Q: What does PBEsol give for a La_Ta center in BaTaO3 (R-3m) (under -2% of biaxial strain in the (111) plane, 25% La)?
A: The a-axis length is 5.650 Å, the c-axis lattice parameter is 7.691 Å, the mean dopant–neighbour distance over the 6 closest atoms is 2.264 Å and the relative change in volume per atom is 6.924 %.

Task: estimate the PBEsol result for GeSi2 (Cm).
Answer: a-axis length 6.741 Å, unit cell dimension b 11.68 Å and c-axis lattice parameter 6.738 Å

Q: What does PBEsol give for P substituting for C in Ga2CO (P3m1) (1 in 9)?
A: The a-axis length is 3.363 Å, the c-axis lattice parameter is 5.263 Å, the mean dopant–neighbour distance over the 4 closest atoms is 2.299 Å and the relative change in volume per atom is 4.542 %.

Experimentally, BiSBr (Pnma) has a = 8.155, b = 4.064, c = 9.86 Å (powder X-ray diffraction, on the paper's own axes).
Q: What does PBE+D3(BJ) give for demicheleite-(Br) (BiSBr)?
A: The a-axis length is 8.154 Å, the unit cell dimension b is 4.054 Å and the c-axis lattice parameter is 9.731 Å.

Task: estimate the PBEsol result for ordered PbS0.8Se0.2 (C2/m).
Answer: a-axis length 7.271 Å, unit cell dimension b 4.198 Å and c-axis lattice parameter 17.30 Å

Task: estimate the r2SCAN+D3(BJ) result for ordered Hf0.75Zr0.25Se2 (C2/m).
Answer: a-axis length 12.38 Å, unit cell dimension b 7.511 Å, c-axis lattice parameter 6.500 Å, D_calc 6.912 g cm⁻³, nearest-neighbor distance averaged over all atoms 2.664 Å and β angle of the conventional unit cell 90.01 deg

Experiment gives TaS2 (R3m) a = 3.32, c = 17.9 Å (3R). Experiment gives TaS2 (hexagonal, P63/mmc) a density of 6.86 g/cm³.
Task: estimate the PBE+D3(BJ) result for 3R-TaS2.
Answer: a-axis length 3.300 Å, c-axis lattice parameter 17.86 Å, D_calc 7.247 g cm⁻³, nearest-neighbor distance averaged over all atoms 2.466 Å and average layer spacing d_avg 5.954 Å

Task: estimate the PBE result for Bi substituting for Se in BaMgSe2 (R-3m) (1 in 14).
Answer: a-axis length 4.375 Å, c-axis lattice parameter 21.09 Å, mean dopant–neighbour distance over the 3 closest atoms 3.037 Å and relative change in volume per atom 2.587 %

In the lab, La2Al2I (P63/mmc) shows a = 4.372, c = 17.605 Å.
Q: What does PBEsol give for La2Al2I (P63/mmc)?
A: The a-axis length is 4.362 Å, the c-axis lattice parameter is 17.23 Å, the D_calc is 5.365 g cm⁻³, the nearest-neighbor distance averaged over all atoms is 2.965 Å and the minimum distance between any two atoms is 2.528 Å.

Q: What does PBE give for a Zn_Cd center in CdS (P-3m1) (1 in 18)?
A: The a-axis length is 3.861 Å, the c-axis lattice parameter is 6.435 Å, the mean dopant–neighbour distance over the 6 closest atoms is 2.661 Å and the relative change in volume per atom is -1.051 %.

Q: What does PBEsol give for LaNi2SiGe (I4mm)?
A: The a-axis length is 4.111 Å, the c-axis lattice parameter is 9.685 Å, the D_calc is 7.244 g cm⁻³, the nearest-neighbor distance averaged over all atoms is 2.489 Å and the minimum distance between any two atoms is 2.309 Å.

Task: estimate the PBEsol result for Sb substituting for Sn (site 1 of 2) in SnSi2 (P3m1) (12.5% Sb).
Answer: a-axis length 4.126 Å, c-axis lattice parameter 9.977 Å, mean dopant–neighbour distance over the 4 closest atoms 2.597 Å and relative change in volume per atom -0.082 %

Task: estimate the PBEsol result for a N_C center in Si2CO6 (C2) (1 in 6).
Answer: a-axis length 7.670 Å, unit cell dimension b 4.854 Å, c-axis lattice parameter 5.054 Å, mean dopant–neighbour distance over the 4 closest atoms 1.546 Å and relative change in volume per atom 1.262 %

As measured, Mn2V2O7 (C2/m) has a = 6.71, b = 8.726, c = 4.97 Å (on the paper's own axes).
Task: estimate the PBEsol result for Mn2V2O7 (C2/m).
Answer: a-axis length 6.241 Å, unit cell dimension b 8.631 Å and c-axis lattice parameter 5.009 Å

Q: What does LDA give for an O_F center in Li3FeF6 (P-31m) (5.56% O)?
A: The a-axis length is 4.746 Å, the c-axis lattice parameter is 4.704 Å, the mean dopant–neighbour distance over the 4 closest atoms is 1.995 Å and the relative change in volume per atom is -1.134 %.

As measured, WSi2 (P6222) has a = 4.614, c = 6.414 Å (hexagonal) and a density of 10.12 g/cm³ (CrSi2 type (C40), X-ray density).
Task: estimate the r2SCAN result for hexagonal WSi2.
Answer: a-axis length 4.581 Å, c-axis lattice parameter 6.613 Å, D_calc 9.948 g cm⁻³, nearest-neighbor distance averaged over all atoms 2.564 Å and minimum distance between any two atoms 2.558 Å

Task: estimate the r2SCAN result for N substituting for C in Cr2GaC MAX phase (P63/mmc) (25% N).
Answer: a-axis length 2.859 Å, c-axis lattice parameter 12.38 Å, mean dopant–neighbour distance over the 6 closest atoms 1.941 Å and relative change in volume per atom 0.155 %

Q: What does PBEsol give for Ta substituting for Sn in Pb2SnTiO6 (P4mm) (1 in 4)?
A: The a-axis length is 5.622 Å, the c-axis lattice parameter is 4.180 Å, the mean dopant–neighbour distance over the 6 closest atoms is 2.005 Å and the relative change in volume per atom is 0.372 %.

Task: estimate the PBEsol result for HfNi2Si2 (I4/mmm).
Answer: a-axis length 3.719 Å, c-axis lattice parameter 9.619 Å, D_calc 8.790 g cm⁻³, nearest-neighbor distance averaged over all atoms 2.369 Å and minimum distance between any two atoms 2.245 Å

Q: What does r2SCAN give for Sc3YAl2N6 (Cm)?
A: The a-axis length is 11.70 Å, the unit cell dimension b is 3.469 Å, the c-axis lattice parameter is 7.884 Å and the β angle of the conventional unit cell is 96.25 deg.

Task: estimate the PBE result for SnMgO2 (P4/nmm).
Answer: a-axis length 3.129 Å, c-axis lattice parameter 11.66 Å, D_calc 5.090 g cm⁻³, nearest-neighbor distance averaged over all atoms 2.157 Å and minimum distance between any two atoms 2.075 Å

Task: estimate the PBE result for MoB2 (P63/mmc).
Answer: a-axis length 3.021 Å and c-axis lattice parameter 13.97 Å

Q: What does PBEsol give for a nanosheet of MoSe2?
A: The a-axis length is 3.268 Å and the thickness t measured between outermost atomic centres is 3.326 Å.

Q: What does PBEsol give for As substituting for Sn in A15 Nb3Sn (Pm-3n) (25% As)?
A: The a-axis length is 5.215 Å, the mean dopant–neighbour distance over the 12 closest atoms is 2.844 Å and the relative change in volume per atom is -2.298 %.

Task: estimate the PBEsol result for In2Cu (Fm-3m).
Answer: a-axis length 6.261 Å

Q: What does PBE give for Pb substituting for Bi in a sheet of BiSbSTe2 (1 in 4)?
A: The a-axis length is 4.231 Å, the unit cell dimension b is 7.372 Å, the thickness t measured between outermost atomic centres is 7.021 Å, the mean dopant–neighbour distance over the 6 closest atoms is 3.053 Å and the areal strain based on area per atom is 0.355 %.

Q: What does PBEsol give for ordered PtTe0.25S0.75Se (P3)?
A: The a-axis length is 7.437 Å and the c-axis lattice parameter is 4.921 Å.

Measurements on PdTe2 (P-3m1) find a = 4.037, c = 5.132 Å (merenskyite) and a density of 8.29 g/cm³ (CdI2 type, polycrystal).
Task: estimate the PBEsol result for PdTe2 (P-3m1).
Answer: a-axis length 4.040 Å, c-axis lattice parameter 5.064 Å, D_calc 8.389 g cm⁻³, nearest-neighbor distance averaged over all atoms 2.697 Å and minimum distance between any two atoms 2.697 Å

Task: estimate the PBE result for a Bi_V center in VO2(R) (1 in 8).
Answer: a-axis length 4.655 Å, c-axis lattice parameter 2.961 Å, mean dopant–neighbour distance over the 6 closest atoms 2.257 Å and relative change in volume per atom 7.122 %

Task: estimate the PBE result for Na3Cl2Br (P-6m2).
Answer: a-axis length 4.012 Å and c-axis lattice parameter 10.65 Å

Q: What does PBEsol give for an Au_Cu center in fluorite-type Al2Cu (1 in 8)?
A: The a-axis length is 5.769 Å, the mean dopant–neighbour distance over the 8 closest atoms is 2.576 Å and the relative change in volume per atom is 1.984 %.

As measured, GaP (F-43m) has a = 5.45 Å (zincblende, table headed low temperature) and a density of 4.138 g/cm³ (cubic, 300 K).
Task: estimate the PBE result for zinc-blende GaP (F-43m).
Answer: a-axis length 5.506 Å, D_calc 4.008 g cm⁻³, nearest-neighbor distance averaged over all atoms 2.384 Å and mean bond length at the P site for 4-fold coordination 2.384 Å